Computed values

1. MoReS4, nanosheet, +1.6% equibiaxial in-plane strain: DFT (PBE) WF 4.4 eV
2. cubic BaTiO3 (Pm-3m), +1.5% uniaxial strain along [110]: vdW-DF-C09 hole eff. mass (directional harmonic avg.) 1.121 mₑ, strain-induced change in total energy 2.694 meV/atom, σ (uniaxial, tension positive) 4.479 GPa
3. ZnSn2O5 (Cmcm): DFT (PBEsol) volume 13 Å^3/atom
4. L12 Ni3Ge, lattice parameters set to Ni3Si values: MS2 average band velocity magnitude at EF 2.008 10⁵ m/s, highest spin magnetic moment among all atomic sites 0.096 Bohr magnetons
5. Pb4ZrO6 (R-3c), lattice parameters set to Ba4ZrO6 values: DFT (PBEsol) theoretical lowest direct bandgap 1.671 eV
6. Ga6TeS2Se3 (P321), biaxial ε∥ = -1.2%, (0001) plane: PBE+D3(BJ) lattice constant a 6.445 angstrom, unit-cell edge length c 16.15 angstrom, density 4.842 g/cm^3, average nearest-neighbor distance 2.432 angstrom, shortest Ga–neighbor distance in the first coordination shell 2.360 angstrom, first-shell Ga bond distance (max.) 2.642 angstrom
7. cubic perovskite lead metastannate: MACE-MPA-0 (machine-learned potential) (remark: without LO-TO splitting) highest optical phonon frequency at Γ 624 1/cm
8. ordered Sn0.1Si0.4Ge0.5 (I-4): AM05 (remark: doubtful) electron effective mass m* 0.27 mₑ
9. CdHgSSe (R3m), -1.5% uniaxial strain along [0001]: DFT (PBEsol) lowest zone-center optical phonon frequency (negative if imaginary) 26.86 1/cm
10. MnCoPdNi (Pmmm): DFT (PBEsol) (remark: without LO-TO splitting) highest optical phonon frequency at Γ 273 1/cm
11. LuAuGe (P6_3mc), uniaxial strain ε = +1.5% along [11-20]: DFT (PBE) volume 21 Å^3/atom; vs experiment: unstrained LuAuGe (P63mc): volume = 19.68 Å³/atom (diffraction)
12. SrTaNb2O6 (Amm2): DFT-LDA density 7.432 g/cm^3, average nearest-neighbor distance 2.029 angstrom, lattice constant a 2.898 angstrom, b-axis length 11.63 angstrom, unit-cell edge length c 7.293 angstrom, mean distance between the strontium site and the 12 closest atoms 2.789 angstrom
13. NaNbO3 (P4mm): SCAN (remark: doubtful: it includes the strain energy of another functional's geometry) energy relative to the Pm-3m phase -10.30 meV/atom
14. TiGe (F-43m): RPBE (remark: without LO-TO splitting) highest optical phonon frequency at Γ 237 1/cm
15. SnP (P-3m1): DFT (PBEsol) formation energy 0.0 eV/atom
16. LiNbSe3 (R-3c), at p = 1 GPa: DFT (PBEsol) volume 22 Å^3/atom